Simulation summary

Within Boltzmann equation in r2SCAN, with Hf's mass set to 91.2, Cd3Hf2O7 (Cmc21) (temperature: 300, mass of: Hf, mass: 91.2) is found to have a coherence fraction κ_C/(κ_P + κ_C) at 300 K from r2SCAN BTE calculations with one element's mass modified of 20.64 %, a 4-phonon to total scattering rate ratio τ_4ph⁻¹/τ_tot⁻¹ for heat-carrying modes with one element's mass rescaled (phonon BTE, r2SCAN, 300 K) of 21.8 %, a mean free path above which phonons carry half of the heat at 300 K (Boltzmann transport equation, r²SCAN, altered mass for one element) of 24.1 nm, a BTE-calculated LTC along the a axis at 300 K using r2SCAN with one element assigned a different mass of 2.42 W m-1 K-1, a κ_L along b at 300 K (r2SCAN, phonon BTE, modified mass for one element) of 2.74 W m-1 K-1 and a κ_L along c at 300 K (r2SCAN BTE, mass of one atomic species changed) of 2.75 W m-1 K-1.

Within HSE06+D3, ZnInSbSe (R3m) (remark: without spin-orbit coupling) is found to have a calculated bandgap of 0.2 eV.

Hf2Ge (I4/mcm) was studied in the Boltzmann equation for a metal (r2SCAN, scaled by Ziman's formula, with PBEsol's spin-orbit correction), where its phonon contribution to the electrical resistivity at 77 K (Ziman formula) equals 4.12 μΩ·cm.

Experiment gives FeVO4 (P-1) a bulk modulus of 80 GPa (give or take 4, by x-ray diffraction under pressure, on a single crystal). Within r2SCAN+U, triclinic iron vanadate (P-1) is found to have an incompressibility of 97 GPa.